DFT results

According to GGA-PBEsol, a 2D sheet of ReMoS4 has a mean density of states in a window of roughly ±0.2 eV centred on E_F of 0.496 states/eV per atom.
At the LDA level, AlMo6Si [Pm-3] shows a mean density of states in a window of roughly ±0.2 eV centred on E_F of 0.515 states/eV per atom.
According to GGA-PBE, BiSnPdAu [P3m1] has a mean density of states in a window of roughly ±0.2 eV centred on E_F of 0.443 states/eV per atom.
According to r²SCAN, PdTiSi4 [Amm2] (with the lattice vectors of TiNiSi4) has a mean density of states in a window of roughly ±0.2 eV centred on E_F of 0.516 states/eV per atom.
According to r²SCAN, B2 CdCa [Pm-3m] has a mean density of states in a window of roughly ±0.2 eV centred on E_F of 0.652 states/eV per atom and an average Fermi velocity of 7.221 10⁵ m/s.
According to LDA, ScTi3C4 [Cmmm] (+3% biaxial strain in the (010) plane) has a mean density of states in a window of roughly ±0.2 eV centred on E_F of 0.276 states/eV per atom.
At the GGA-PBE level, SnCuGd [P6_3mc] (under uniaxial strain of +1% in the [1-100] direction) (remark: doubtful) shows a mean density of states in a window of roughly ±0.2 eV centred on E_F of 0.181 states/eV per atom and a spin polarization near the Fermi level of 17.29 %.
At the r²SCAN level, a sheet of MoReSe4 (+3% biaxial strain in its plane) shows a mean density of states in a window of roughly ±0.2 eV centred on E_F of 0.545 states/eV per atom.
According to r²SCAN, PdNiSi2 [P4mm] has a mean density of states in a window of roughly ±0.2 eV centred on E_F of 0.267 states/eV per atom and an average Fermi velocity of 6.515 10⁵ m/s.
According to r²SCAN, SnTaSe4 [P2/m] has a mean density of states in a window of roughly ±0.2 eV centred on E_F of 0.402 states/eV per atom.
According to RPBE, rhombohedral LaFeO3 [R-3c] has a mean density of states in a window of roughly ±0.2 eV centred on E_F of 0.545 states/eV per atom and a maximum site-projected spin moment of 2.918 μB. In the lab, LaFeO3 (orthorhombic perovskite, Pnma) shows an ordered moment of 4.6 μB (for Fe).
At the WC level, scandium nitride [Fm-3m] (with the lattice vectors of TiN) shows a mean density of states in a window of roughly ±0.2 eV centred on E_F of 0.046 states/eV per atom.
According to LDA, a sheet of TaSe2 has a mean density of states in a window of roughly ±0.2 eV centred on E_F of 0.619 states/eV per atom.
At the LDA level, AgCo [P3m1] (-0.5% equibiaxial strain in (0001)) shows a mean density of states in a window of roughly ±0.2 eV centred on E_F of 0.618 states/eV per atom, an average Fermi velocity of 4.503 10⁵ m/s, a spin polarization near the Fermi level of -48.20 % and a maximum site-projected spin moment of 1.634 μB.
According to GGA-PBE, Al2CuRu [Cmme] (+3% [010]/[001] shear strain) has a mean density of states in a window of roughly ±0.2 eV centred on E_F of 0.490 states/eV per atom, an elastic strain energy of 3.031 meV atom⁻¹ and a τ_shear of 2.383 GPa.
At the r²SCAN level, NiPd2PtSi4 [Pm] shows a mean density of states in a window of roughly ±0.2 eV centred on E_F of 0.264 states/eV per atom.